{"formula": "layered hexagonal aluminum nitride", "xc": "DFT (PBEsol)", "directional harmonic mean hole mass ⟨1/mh*⟩⁻¹ [m_0]": 0.521}
{"formula": "Ge1 Sb1 Sc1 Se4", "case": "2D sheet, bilayer, 180° twist, Se on top of Se", "xc": "HSEsol", "remark": "doubtful: the step to a band edge, which was taken from another method's bands, may not hold here", "electron affinity [eV]": 4.9}
{"formula": "ordered Hf0.5Zr0.5Se0.5S0.5Te", "sg": "Pm, No. 6", "case": "2/2 SL", "xc": "PBE+D3(BJ)", "atomic volume [Å^3/atom]": 26}
{"formula": "molybdenum disulfide", "case": "2D sheet", "xc": "DFT-LDA", "theoretical minimum direct band gap [eV]": 1.822}
{"formula": "ordered In0.5Al0.5P", "sg": "Pmc2_1, No. 26", "experimental value": "In0.5Al0.5P (zincblende random alloy, F-43m): smallest direct gap 2.6 eV (film, low-temperature optical absorption)", "xc": "LAK", "theoretical band gap [eV]": 2.2}
{"formula": "ordered Al0.5Ga0.5PO4", "sg": "C2, No. 5", "case": "2/2 SL", "xc": "DFT (PBE)", "CBM effective mass [m_0]": 0.69}
{"formula": "hexagonal FeNiGe", "xc": "optB86b-vdW", "DOS near EF (about ±0.4 eV) [states/eV per atom]": 0.960, "spin polarization near the Fermi level [%]": -49.09, "largest single-site spin moment (m_max) [μB]": 2.155}
{"formula": "ordered PtSe0.5Te0.5", "case": "2D sheet, two monolayers in the same orientation, selenium above platinum", "xc": "PBE+D3(BJ)", "DOS near EF (about ±0.2 eV) [states/eV per atom]": 0.565, "adhesion energy between the two layers [J m-2]": 0.695}
{"formula": "Cr1 Mo2 N4 Si1", "sg": "P-3m1, No. 164", "case": "2/2 SL", "xc": "SevenNet-0 (machine-learned potential)", "formation energy per atom [eV per atom]": -0.3}
{"formula": "nickel monocarbide", "sg": "Cmcm, No. 63", "xc": "DFT (PBEsol)", "formation energy per atom [eV per atom]": 0.5}
{"formula": "ordered Ba1.5Sr0.5Sb", "sg": "Immm, No. 71", "xc": "MACE-MPA-0 (machine-learned potential)", "atomic volume [Å^3/atom]": 42}
{"formula": "Al10 Nb1 W1", "sg": "P312, No. 149", "case": "1/1 SL", "xc": "PET-MAD-S 1.6 (machine-learned potential)", "θD from elastic constants [K]": 489.5}
{"formula": "Al1 Ga1 In1 N2 Sb1", "sg": "Cm, No. 8", "case": "2/2 SL", "xc": "DFT (PBEsol)", "mass per unit volume [g/cc]": 5.980, "⟨dNN⟩ [angstrom]": 2.142, "cell length a [angstrom]": 6.112, "lattice parameter b [angstrom]": 12.12, "c-axis lattice parameter [angstrom]": 10.85, "β (conventional cell) [°]": 92.48}
{"formula": "Cs2 F6 Hg1 Pb1", "sg": "P4/mmm, No. 123", "case": "1/1 SL", "xc": "DFT (PBE)", "mass per unit volume [g/cc]": 5.939, "⟨dNN⟩ [angstrom]": 2.538, "cell length a [angstrom]": 4.825, "c-axis lattice parameter [angstrom]": 9.458, "avg. distance from Pb to its 6 NNs [angstrom]": 2.431, "avg. distance from Hg to its 6 NNs [angstrom]": 2.362}
{"formula": "AgAuCu2Sn2", "sg": "I4mm", "case": "1 + 1 superlattice", "xc": "DFT-LDA", "remark": "doubtful: it includes the strain energy of another functional's geometry", "formation energy per atom [eV per atom]": 0.0}
{"formula": "ordered Hf0.5Zr0.5N", "sg": "P-6m2, No. 187", "xc": "MACE-MPA-0 (machine-learned potential)", "atomic volume [Å^3/atom]": 12}